DFT results

## CoIrV (space group P63/mmc)
DFT (PBEsol) results
D(E) averaged from about 0.4 eV below to about 0.4 eV above E_F: 0.744 states/eV per atom

## NbO (space group Pm-3m), W(Nb), 8.33% W
BEEF-vdW results
D(E) averaged from about 0.4 eV below to about 0.4 eV above E_F: 0.459 states/eV per atom

## RhNb3 (space group P4/mmm), Ti(Nb) (next to 8 Nb), 1 in 24
HISS results
D(E) averaged from about 0.4 eV below to about 0.4 eV above E_F: 0.623 states/eV per atom

## Al2PtCa (space group R3m), Cd(Ca), 1 in 8
r²SCAN+D3(BJ) results
remark: doubtful
D(E) averaged from about 0.4 eV below to about 0.4 eV above E_F: 0.342 states/eV per atom

## Ti4HfSe5Te5 (space group P3m1), V(Se) (q = 0) (site 1 of 5), 45-atom cell
r²SCAN+D3(BJ) results
D(E) averaged from about 0.4 eV below to about 0.4 eV above E_F: 0.492 states/eV per atom

## SnHf3N2 (space group P63/mmc), V(Hf) (q = 0) (6-fold site), 36-atom cell
HISS results
D(E) averaged from about 0.4 eV below to about 0.4 eV above E_F: 0.240 states/eV per atom

## NiCo2ScC (space group P4/mmm), C(Ni) (q = 0), 30-atom cell
r2SCAN meta-GGA results
D(E) averaged from about 0.4 eV below to about 0.4 eV above E_F: 0.598 states/eV per atom

## Ir8Ca8SO27 (space group C2)
DFT-LDA results
D(E) averaged from about 0.4 eV below to about 0.4 eV above E_F: 0.662 states/eV per atom

## In3B3P5As (space group P3m1), Cd substituting for In (site 2 of 3), 1 in 9
r²SCAN+SOC results
D(E) averaged from about 0.4 eV below to about 0.4 eV above E_F: 0.107 states/eV per atom

## CoTa4P (space group I422), Co(P) (q = 0), 24-atom cell
r2SCAN meta-GGA results
D(E) averaged from about 0.4 eV below to about 0.4 eV above E_F: 0.685 states/eV per atom

## La5As4Bi (space group R-3m), V(La) (q = 0) (site 1 of 3), 40-atom cell
vdW-DF2 results
D(E) averaged from about 0.4 eV below to about 0.4 eV above E_F: 0.460 states/eV per atom

## Co2B (space group I4/mcm)
DFT (PBEsol) results
D(E) averaged from about 0.4 eV below to about 0.4 eV above E_F: 1.057 states/eV per atom
spin polarization near the Fermi level: -47.67 %
largest single-site spin moment (m_max): 0.962 μ_B
experiment: ordered moment = 0.8 μB (tetragonal CuAl2-type, for Co)

## ZrYBa2O6 (space group C2/m), V(O) (q = 0) (4-fold site), 30-atom cell
DFT (PBEsol) results
D(E) averaged from about 0.4 eV below to about 0.4 eV above E_F: 0.672 states/eV per atom

## B27 TiSi, Sb(Ti), 1 in 16
HISS results
D(E) averaged from about 0.4 eV below to about 0.4 eV above E_F: 0.306 states/eV per atom

## Pb3Th5 (space group P63/mcm), Ga(Pb), 1 in 12
HSE06 hybrid DFT results
D(E) averaged from about 0.4 eV below to about 0.4 eV above E_F: 0.551 states/eV per atom

## Al8LaCa3 (space group R3m), Ta(Ca) (next to 12 Al, 3 Ca and 1 La), 16.7% Ta
OFR2 results
D(E) averaged from about 0.4 eV below to about 0.4 eV above E_F: 0.499 states/eV per atom

## Nb4Ta2As3P3 (space group Cm), V(Nb) (q = 0) (site 4 of 4), 36-atom cell
r2SCAN meta-GGA results
D(E) averaged from about 0.4 eV below to about 0.4 eV above E_F: 0.365 states/eV per atom

## SrLa2Bi9 (space group P4/mmm)
optB86b-vdW results
D(E) averaged from about 0.4 eV below to about 0.4 eV above E_F: 0.545 states/eV per atom

## Zr2TiCN2 (space group P3m1), Ta substituting for Zr (next to 3 C and 3 N), 1 in 8
optB88-vdW results
D(E) averaged from about 0.4 eV below to about 0.4 eV above E_F: 0.346 states/eV per atom

## CuMoTiHf (space group P4mm)
r²SCAN+SOC results
D(E) averaged from about 0.4 eV below to about 0.4 eV above E_F: 0.878 states/eV per atom

## SnCuAg2 (space group Pmmn)
r2SCAN meta-GGA results
D(E) averaged from about 0.4 eV below to about 0.4 eV above E_F: 0.264 states/eV per atom

## MnSc3N (space group R-3c)
DFT (PBEsol) results
D(E) averaged from about 0.4 eV below to about 0.4 eV above E_F: 1.133 states/eV per atom
spin polarization near the Fermi level: -25.69 %
largest single-site spin moment (m_max): 3.200 μ_B

## Al5Ru6Ti (space group I4/mmm), Ti(Al) (q = 0) (site 1 of 3), 24-atom cell
r2SCAN meta-GGA results
D(E) averaged from about 0.4 eV below to about 0.4 eV above E_F: 0.624 states/eV per atom

## Cu2TiHfGe4 (space group P4mm), V(Hf) (q = 0), 32-atom cell
DFT (PBEsol) results
D(E) averaged from about 0.4 eV below to about 0.4 eV above E_F: 0.425 states/eV per atom